Calculated properties

Q: What does PET-OMAD-S (machine-learned potential) give for Ge5SiN8 (space group I-4) (+1% biaxial strain in the (001) plane)?
A: The energy relative to the unstrained cell is 1.714 meV/atom and the mean in-plane stress, positive in tension is 2.512 GPa.

Q: What does GGA-PBE give for V2O3 (space group R-3m) (+1.6% biaxial strain in the (0001) plane, other dimensions held)?
A: The calculated band gap is 0.00 eV.
As measured, unstrained V2O3 (phase not stated) has a band gap of 0.6 eV (approximate, insulating phase below about 150 K).

Q: What does r2SCAN meta-GGA give for RuFe3C4 (space group R3) (+2.25% shear, axes [11-20] and [1-100])?
A: The calculated smallest direct gap is 0.570 eV.

Q: What does GGA-PBEsol give for InGa2AlAs4 (space group Pm)?
A: The mean electron effective mass is 0.04 electron masses.

Q: What does rSCAN give for Hf3TiO8 (space group Pmmm) (remark: doubtful: it includes the strain energy of another functional's geometry)?
A: The formation energy is -3.55 eV per atom.

Q: What does DFT-LDA give for Mg3Cu2O4Cl2 (space group I4/mmm) (at 12 GPa)?
A: The density of states within about 0.4 eV of the Fermi level is 0.142 states/eV per atom.

Task: estimate the PBE+D3(BJ) result for In4Te2SeS (space group P3m1) ((0001)-plane biaxial strain: -1.5%).
Answer: volume 30.5 Å³ per atom

Task: estimate the rSCAN result for Be3InPBi2 (space group P-6m2).
Answer: density of states within about 0.2 eV of the Fermi level 0.342 states/eV per atom

Q: What does MACE-MPA-0+D3(BJ) (machine-learned potential) give for hafnium zirconate (space group Pc) (+1% strain along [100], no Poisson relaxation)?
A: The energy relative to the unstrained cell is 1.142 meV/atom and the uniaxial stress, positive in tension is 3.105 GPa.

Q: What does optB88-vdW give for In2SeS (space group R3m) (remark: doubtful: the gap is so narrow that the bands may be inverted)?
A: The hole mass (harmonic mean over directions) is 0.172 m_e.

Task: estimate the rVV10 result for fluorite-type silicon dioxide (space group Fm-3m).
Answer: energy relative to the P63/mmc structure 1200 meV/atom

Q: What does PBE+D3(BJ) give for GaAl3N4 (space group P3m1) ((0001)-plane biaxial strain: -1%)?
A: The calculated smallest direct gap is 3.546 eV.
As measured, Al0.75Ga0.25N (alloy, wurtzite, P63mc) has a band gap of 5.25 eV (film, 300 K, deep-UV photoluminescence).

Q: What does GFN1-xTB (tight binding) give for WMo4S10 (space group Cm)?
A: The bulk modulus is 54 GPa.

Task: estimate the r2SCAN meta-GGA result for Hf2ZrTaO8 (space group Pmm2) (remark: doubtful: it includes the strain energy of another functional's geometry).
Answer: formation energy -3.51 eV per atom

Task: estimate the EAM (force field) result for Fe2Co2Ni (space group I4mm).
Answer: lowest optical phonon at the zone centre (negative if imaginary) 120.4 cm⁻¹

Task: estimate the GGA-PBEsol result for H4MgO2Cl2 (space group C2/m) (on the lattice of H4FeO2Cl2).
Answer: calculated band gap 5.11 eV

Task: estimate the GGA-PBEsol result for B2 TaRu (space group Pm-3m).
Answer: volume 15.5 Å³ per atom
Experimentally, it has a volume of 16.19 Å³/atom (diffraction).

Task: estimate the PET-MAD-S 1.6 (machine-learned potential) result for WMoO6 (space group Cmmm).
Answer: volume 14.9 Å³ per atom

Task: estimate the GGA-PBE result for AgInOS (space group P3m1) (at 4 GPa).
Answer: change in volume -5.208 %

Q: What does PET-OMAD-S+D3(BJ) (machine-learned potential) give for GaAlSb2 (space group P-4m2)?
A: The bulk modulus is 55 GPa.

Task: estimate the LDA (VWN) result for YInAlN3 (space group P3m1).
Answer: mean electron effective mass 0.42 electron masses

Task: estimate the GW (G0W0@PBE) result for Mo2SSe2Te (space group Pm) (-2% uniaxial deformation along [010]).
Answer: calculated band gap 1.02 eV

Q: What does GGA-PBE give for MgCuPCl (space group Pmm2) (-0.75% uniaxial deformation along [100])?
A: The volume is 22.7 Å³ per atom.

Task: estimate the GGA-PBEsol result for PtPdNi2Ge4 (space group Pm) (-2.4% uniaxial deformation along [010]).
Answer: lattice constant a 5.586 Å, lattice constant b 3.481 Å, lattice constant c 6.004 Å, density 10.09 g/cm³, mean distance to the nearest neighbour 2.408 Å and shortest distance from Pt to its first shell of neighbours 2.408 Å